DFT results

PBEsol predicts that tetragonal La2TiGaO6 (space group P4/mmm) (P = 15 GPa) (remark: doubtful) has a DOS at the Fermi level of 0.357 states/eV per atom and a spin polarisation of the electronic states near the Fermi level of 44.66 %. r2SCAN gives C14 Laves phase TiFe2 (space group P63/mmc) (+2.4% strain applied along the [0001] axis) (remark: doubtful) a total magnetic moment per atom of 1.12 μB per atom. PBE+D3(BJ) gives tetragonal HgClI (space group P-4m2) (+3% shear deformation between [100] and [001]) a CBM effective mass of 0.20 m_0. PW91 predicts that NiAs-type nickel(II) telluride (+1% biaxial strain parallel to (0001)) has a lowest zone-centre optic mode frequency (negative when imaginary) of 47.96 1/cm. CHGNet 0.3.0 (machine-learned potential) gives Sr2TiMnO6 (space group P4/mmm) (remark: not the ground state) a single-crystal elastic constant C44 of 78.62 GPa, a Poisson's ratio (Hill) of 0.271, a polycrystalline longitudinal sound velocity of 6.690 km/s, a transverse wave speed cT in a polycrystalline solid of 3.751 km/s and a Debye temperature (elastic) of 543.4 K. revPBE predicts that rhombohedral ordered Ge0.25Si0.75O2 (space group R3m) has an atomic volume of 18.7 Å³/atom. r2SCAN predicts that galena (lead(II) sulfide) (space group Fm-3m) has an atomic volume of 26.6 Å³/atom. In experiments on it, the volume is 25.98 Å³/atom (200 K, diffraction). SevenNet-0 (machine-learned potential) gives monoclinic PtNiGe (space group Pm) a lowest zone-centre optic mode frequency (negative when imaginary) of 41.81 1/cm. PBEsol gives a two-dimensional crystal of TiSTe (uniaxial ΔL/L0 = -1.5% along the in-plane direction orthogonal to a shortest lattice vector) an a-axis lattice constant of 3.420 Å, a b-axis length of 5.996 Å, a mean distance to the closest neighbouring atom of 2.512 Å, a distance between the outermost atomic planes of 3.785 Å, a shortest Ti–neighbor distance in the first coordination shell of 2.396 Å and a distance from Ti to its farthest first-shell neighbor of 2.403 Å. MACE-MPA-0 (machine-learned potential) gives cubic ordered In0.75Ga0.25As (space group P-43m) (-0.8% strain applied along the [111] axis) an E(ε) − E(0) of 0.470 meV/atom and a σ (uniaxial, tension positive) of -0.666 GPa. PET-OMAD-S (machine-learned potential) gives a two-dimensional crystal of WReO6 (-1% equibiaxial in-plane strain) an E(ε) − E(0) of 3.694 meV/atom and a mean in-plane 2D stress (positive = tensile) of -3.450 N/m. PBEsol gives Li2AsBiO6 (space group R3) a CBM effective mass of 0.48 m_0. r2SCAN+D3(BJ) gives trigonal ordered HgGaS0.25Se1.75 (space group P3m1) an atomic volume of 24.8 Å³/atom. PBE predicts that monoclinic LiYO2 (+1.2% biaxial strain parallel to (001)) has a CBM effective mass of 0.47 m_0. LDA+U gives trigonal H2CoO2 (space group P-3m1) (-0.5% biaxial strain parallel to (0001)) a spin polarisation of the electronic states near the Fermi level of -100 % and a highest spin moment of any atom of 2.653 Bohr magnetons. PBE+U predicts that monoclinic Na2CoF5 (space group C2/c) has an E_form of -2.66 eV per atom.